Calculated properties

PBEsol+DMFT gives tetragonal Fe5SiAs (space group No. 123) a largest lasting moment of a d shell in the paramagnet of 1.989 μB and a largest instantaneous moment of a d shell of 2.381 μB.
MS-B86bl predicts that triclinic Ba2LaRuO6 (space group No. 2) (external pressure of 4 GPa) (remark: not the ground state) has a largest spin moment on one atom of 2.028 μB. When Ba2LaRuO6 (P-1) at ambient pressure is measured, the ordered moment is 1.96 μB (powder, for Ru, neutron diffraction).
GGA-PBEsol gives cubic LiMoOsAl (space group No. 216) a lowest optical phonon at the zone centre (negative if imaginary) of 190.5 cm⁻¹.
r2SCAN+rVV10+SOC predicts that trigonal ZrSnPtS6 (space group No. 156) has an energy of formation of -1.0 eV/atom.
LDA predicts that In6N2PAs3 (space group P3m1) has a density of states within about 0.4 eV of the Fermi level of 0.106 states/eV per atom.
r²SCAN gives monoclinic SnPbYI7 (space group No. 8) a volume of 43 Å³/atom.
rVV10 predicts that trigonal HfZrPtSe6 (space group No. 156) (under biaxial strain of +0.5% in the (0001) plane) has a calculated band gap of 0.0 eV.
r²SCAN predicts that trigonal AgCuF6 (space group No. 149) (under +2.4% shear between [11-20] and [1-100]) has a lowest optical phonon at the zone centre (negative if imaginary) of 136.3 cm⁻¹.
OFR2 predicts that trigonal NiCu3Ag2 (space group No. 164) (+1% strain applied along the [0001] axis) has a volume of 13 Å³/atom.
r²SCAN gives rhombohedral Si2Al3 (space group No. 166) a volume of 15 Å³/atom.
r2SCAN+D3(BJ) predicts that monoclinic CdHg3O4 (space group No. 6) (biaxially strained by +2% in the (010) plane, cell otherwise fixed) has a mean distance to the nearest neighbour of 2.056 Å, a shortest distance from O to its first shell of neighbours of 2.022 Å and a longest distance from O to its first shell of neighbours of 2.146 Å.
MACE-MPA-0 (machine-learned potential) predicts that cubic WRu3 (space group No. 221) has an energy of formation of 0.0 eV/atom.